First-principles data

| Compound | Space group | Method | Average volume per atom [Å³/atom] | experiment |
|---|---|---|---|---|
| C2H4N4 | No. 14 | HSE06+D3(BJ) | 10 | volume 10.72 Å³/atom (200 K, diffraction) |